Computed values

Crystal; Symmetry; Functional; Remark; Result; expt.
SrGa4S7; No. 15; RS-DDH; -; computed band gap 3.4 eV; -
SrSnNb2O8; No. 12; mBEEF; -; computed smallest direct gap 4.811 eV; -
SrMg6InGa; No. 99; SCAN; -; energy of formation -0.2 eV/atom; -
Cs3RbCa4As2Sb2; No. 107; vdW-DF2; -; mean electron mass 0.21 m_e; -
AuNiP; P4/nmm; PET-OMat-S (machine-learned potential); -; lowest optical phonon at the zone centre (negative if imaginary) -41.80 cm⁻¹; -
InGa2Te2Se; No. 8; r2SCAN+D3(BJ); -; "lattice constant a 17.44 Å; lattice constant b 4.069 Å; lattice constant c 10.98 Å; density 5.311 g/cm³; mean distance to the nearest neighbour 2.563 Å; β of the conventional cell 109.1 °"; -
Ti4AsInN2; No. 187; GGA-PBEsol; -; computed band gap 0.0 eV; -
CsInBiH; No. 156; SCAN0; doubtful; computed smallest direct gap 1.061 eV; -
MgGeO3 ilmenite; -; r2SCAN+D3(BJ)-ATM; without LO-TO splitting; top optical phonon 719 cm-1; highest zone-centre phonon 722 cm⁻¹ (powder, Raman and infrared spectroscopy)
Al6P5As; No. 115; SOGGA11; -; "transverse speed of sound in a polycrystal 3.885 km/s; elastic Debye temperature 470.3 K"; -
Al2NP; No. 156; DFT-LDA; without LO-TO splitting; top optical phonon 736 cm-1; -
ZrAgZnIn; No. 99; r2SCAN+SOC; -; density of states within about 0.2 eV of the Fermi level 0.449 states/eV per atom; -